Calculated properties

SnSiO4 (P21/c) by PBE0@PBE -> calculated VBM–CBM gap 4.7 eV
Au5Pd3Sn8 (P-3m1), (0001) biaxial strain, ε = -1.5% by WC -> DOS within ~0.4 eV of EF 0.356 states/eV per atom
MnNiSSe (Pmc21), [100] axis strained uniaxially by -1% by PBEsol -> calculated VBM–CBM gap 0.0 eV
Cs2CoSiO4 (Cmc21), in the ferromagnetic phase by PBE+U -> maximum local spin moment 2.572 μB
Ta3Ag (P2/m) by r2SCAN -> average distance from the Ta site to its first coordination shell 3.015 Å
L10 NiFe (P4/mmm), +0.75% uniaxial strain along [001] by PBE (remark: without LO-TO splitting) -> top zone-centre optical mode 282 cm⁻¹
Cs2BaHfS4 (P-3m1) by r2SCAN -> DOS within ~0.2 eV of EF 0.682 states/eV per atom
MnMoP2 (P-6m2), at 3 GPa by rVV10 -> DOS within ~0.4 eV of EF 0.511 states/eV per atom, maximum local spin moment 1.437 μB
ZnAl2SiN4 (Pm) by PBEsol -> volumetric mass density 4.051 g/cm3, average nearest-neighbor distance ⟨dNN⟩ 1.813 Å, lattice parameter a 4.997 Å, b-axis lattice constant 3.059 Å, lattice constant c 5.456 Å, conventional unit-cell parameter β 90.30 °
CeAu4Si2 (Cmmm), -3% biaxial strain in the (100) plane by PBE -> maximum local spin moment 0.567 μB, average in-plane normal stress (+ tensile, − compressive) -6.366 GPa
4H-Ge by PBE -> V/N 24 Å^3/atom; vs experimental value: Ge (Fd-3m): volume 22.63 Å³/atom (diffraction)
MoSSe (P-6m2) by PBE+D3(BJ) -> volumetric mass density 6.211 g/cm3, average nearest-neighbor distance ⟨dNN⟩ 2.464 Å